DFT results

monoclinic Bi2Pd [C2/m] by DFT (PBEsol) => density of states within about 0.4 eV of the Fermi level 0.406 states/eV per atom
trigonal TiRhZn [P-3m1] by r2SCAN meta-GGA => resistivity times mean free path, ρλ (along c) 25.31 10⁻¹⁶ Ω m²
hexagonal CsAu [P-6m2] by MS1 => calculated band gap 2.5 eV; vs observed: CsAu (CsCl type, Pm-3m): optical gap = 2.6 eV (298 K)
orthorhombic ordered Ge0.25Sn0.625Si0.125 [Cmm2] by r2SCAN meta-GGA => volume 32 Å³/atom
monoclinic Tl2TiBr6 [C2/m], on the lattice of Tl2ZrBr6 by HSE06 hybrid DFT => calculated band gap 2.6 eV
cubic ordered Ga0.75Al0.25Sb [P-43m] by HSE06 hybrid DFT => calculated band gap 1.0 eV
Sc3Bi2AgSe8 [R3m] by DFT (PBEsol) (remark: without LO-TO splitting) => top optical phonon 281 cm-1
tetragonal AuAlTe2 [I-42d] by SOGGA => volume 29 Å³/atom
monoclinic NaLiAu2F8 [C2/m], +3.6% biaxial strain in the (001) plane, other dimensions held by SevenNet-0 (machine-learned potential) => lowest optical phonon at the zone centre (negative if imaginary) -104.2 cm⁻¹
gamma-TiAl [P4/mmm] by MS1 => density of states within about 0.2 eV of the Fermi level 0.750 states/eV per atom, mean Fermi velocity 4.215 10⁵ m/s
ZnAg2TiS4 [I-4] by r2SCAN meta-GGA => energy of formation -0.9 eV/atom
hexagonal Hf2InN [P63/mmc], +1% biaxial strain in the (11-20) plane by DFT (PBEsol) => lowest optical phonon at the zone centre (negative if imaginary) 48.53 cm⁻¹
tetragonal ordered Mg0.4Cd0.6Se [I-4m2], +1% biaxial strain in the (001) plane by HSE06 hybrid DFT => calculated smallest direct gap 2.237 eV
rhombohedral ordered Ta0.2Nb0.8 [R-3m], on the lattice of TaMo4 by r2SCAN meta-GGA => mean distance to the nearest neighbour 2.724 Å, mean distance from the Nb site to its 8 nearest neighbours 2.747 Å
tetragonal TaPO5 [P4/nmm] by r2SCAN meta-GGA => volume 12 Å³/atom; vs observed: TaPO5 (P21/c): volume = 14.08 Å³/atom (diffraction)
orthorhombic Sc2GaN3 [Immm] by SG4 => volume 11 Å³/atom